First-principles data

We ran r2SCAN+rVV10 on Au5Mn (P-62m) and found that its cell volume per atom is 16.9 Å3/atom.

When Ge2SiC (Pmm2) (-1.5% biaxial strain in the (001) plane) is calculated with r2SCAN+D3(BJ)-ATM (remark: doubtful: the k-mesh, or the interpolation on it, may be too coarse), the cell volume per atom is 15.5 Å3/atom.

We ran rVV10 on Pd9AlMn2 (P-3m1) (remark: doubtful: it includes the strain energy of another functional's geometry) and found that its heat of formation is -0.30 eV/atom.

Measurements on unstrained CaMoO4 (tetragonal scheelite, I41/a) find a band gap of 3.79 eV (powder, UV-vis diffuse reflectance). When scheelite-type CaMoO4 (I41/a) (+2% biaxial strain in the (001) plane) is calculated with RS-DDH, the theoretical E_g^dir is 5.844 eV.

We ran HSE06 on ordered Cd0.5Mg0.5S (Pmn2_1) and found that its theoretical band gap is 3.01 eV.

When SnSe2O6 (P2_1/c) ((100) plane strained biaxially by -1.2%) is calculated with HSE06, the theoretical band gap is 4.99 eV.

We ran HSE06 on PtV2S2Se4 (P3m1) and found that its theoretical band gap is 0.00 eV.

We ran r2SCAN on GaIn6PAs6 (R3m) and found that its a is 4.256 angstrom, its length of lattice vector c is 73.14 angstrom, its mass per unit volume is 5.381 g/cm3 and its average distance from each atom to its closest neighbor is 2.589 angstrom.

When Cu2Hf (P6/mmm) ((0001) in-plane biaxial strain of +2.25%, no out-of-plane cell relaxation) is calculated with PET-OMat-S (machine-learned potential), the lowest zone-center optical phonon frequency (negative if imaginary) is 105.2 cm^-1.

When Sn3Ge4C (P3m1) is calculated with GFN1-xTB (tight binding) (remark: without LO-TO splitting), the highest optical phonon frequency at Γ is 672 cm^-1.

When InSc5N6 (P-3m1) is calculated with r2SCAN, the θ_D from the mean sound velocity is 784.6 K.

When Cs3Cl2Br (P-3m1) is calculated with mTASK, the theoretical band gap is 8.51 eV.